Computed values

When orthorhombic LaZrCoAu intermetallic (Amm2) is calculated with PET-OMat-S (machine-learned potential) (remark: without LO-TO splitting), the top optical phonon is 173 cm-1. We ran GW (G₀W₀@PBE) on zinc-blende magnesium monoxide and found that its calculated band gap is 5.58 eV. Measurements on MgO (Fm-3m) find a band gap of 7.8 eV. When orthorhombic titanium niobium oxide (TiNbO₄) (Cmmm) is calculated with CHGNet 0.3.0 (machine-learned potential), the volume is 11.5 Å³/atom. When monoclinic LaLuTaNbO₈ (P2) (+2% biaxial (010) strain at constant perpendicular cell length) is calculated with DFT-r2SCAN, the hole mass (harmonic mean over directions) is 2.143 m_e, the energy relative to the unstrained cell is 11.94 meV/atom and the mean in-plane stress, positive in tension is 7.658 GPa. When rhombohedral potassium lithium bismuth oxide (KLiBi₂O₆) (R32) is calculated with GW (G₀W₀@PBE), the calculated band gap is 0.75 eV. We ran DFT-r2SCAN on tetragonal CSi₉ (I4̄) (sheared by +3% between the [100] and [001] axes) and found that its mean distance to the nearest neighbour is 2.131 Å, its shortest distance from Si to its first shell of neighbours is 1.932 Å and its longest distance from Si to its first shell of neighbours is 2.379 Å. When trigonal titanium tantalum niobium carbide (Ti₃Ta₂Nb₃C₄) (P3m1) (+3.6% biaxial (0001) strain at constant perpendicular cell length) is calculated with DFT-r2SCAN, the mean distance to the nearest neighbour is 2.206 Å, the shortest distance from Ta to its first shell of neighbours is 2.204 Å and the longest distance from Ta to its first shell of neighbours is 2.216 Å. When orthorhombic ordered Sn₀.₅Ge₀.₅O₂ (Cmmm) (biaxially strained by +0.5% in the (001) plane) is calculated with PBE0@PBE, the calculated smallest direct gap is 3.432 eV. We ran DFT-HSE06 on tetragonal bismuth manganese aluminum oxide (Bi₂MnAlO₆) (P4/mmm) (P = 8 GPa) and found that its net moment is 0.39 μB/atom. When hexagonal niobium molybdenum nitride (NbMoN₂) (P6̄m2) (P = 5 GPa) is calculated with DFT-PBEsol, the lowest optical phonon at the zone centre (negative if imaginary) is 190.6 cm⁻¹. We ran PET-OMat-S (machine-learned potential) on ZrTaNb4N6 (C2/m) (at 7.5 GPa) and found that its volume is 10.9 Å³/atom. We ran PBE+D3(BJ) on hexagonal Ta₃SeI₇ (P6₃mc) (remark: without LO-TO splitting) and found that its top optical phonon is 272 cm-1. When Ru2Ge3 (I4/mmm) is calculated with RPBE, the net moment is 0.18 μB/atom. We ran DFT-PBE on orthorhombic copper zinc oxide (Cu₂ZnO₃) (Immm) and found that its density is 6.786 g/cm³, its mean distance to the nearest neighbour is 2.134 Å, its lattice constant a is 3.025 Å, its lattice constant b is 4.291 Å, its lattice constant c is 9.067 Å and its mean distance from the Cu site to its 6 nearest neighbours is 2.141 Å. When monoclinic Ti₃CrCN₃ (Cm) is calculated with DFT-PBEsol, the net moment is 0.19 μB/atom. When cubic chromium(III) nitride is calculated with DFT-HSE06 (remark: not the ground state), the net moment is 1.50 μB/atom. We ran DFT-r2SCAN on monoclinic KNaH₄N₂ (Pm) (P = 4.5 GPa) and found that its mean electron mass is 0.42 m_e. When monoclinic HfTiSiGe (Pm) is calculated with DFT-r2SCAN, the volume is 16.5 Å³/atom. We ran DFT-PBEsol on orthorhombic Hf₂TiCN₂ (Imm2) (biaxially strained by +0.75% in the (001) plane) and found that its volume is 11.2 Å³/atom. When La2TiO5 (Pnma) (+2% biaxial strain in the (001) plane, other dimensions held) is calculated with DFT-PBEsol, the calculated band gap is 3.41 eV. We ran DFT-PBEsol on a 2D sheet of niobium(IV) sulfide (NbS₂) (biaxial in-plane strain ε = +1.5%) and found that its work function is 6.14 eV. When rhombohedral AsFeO₃ (R3m) is calculated with DFT (LDA), the mean electron mass is 4.35 m_e. We ran WC on cubic Co₂FeAl intermetallic (Fm3̄m) (uniaxially strained by +1% along [001]) (remark: doubtful) and found that its density of states within about 0.2 eV of the Fermi level is 0.266 states/eV per atom and its spin polarisation near the Fermi level is 65.31 %. When MgCdSe2 (R3m) (+0.5% biaxial strain in the (10-10) plane) is calculated with DFT-r2SCAN (remark: without LO-TO splitting), the top optical phonon is 278 cm-1.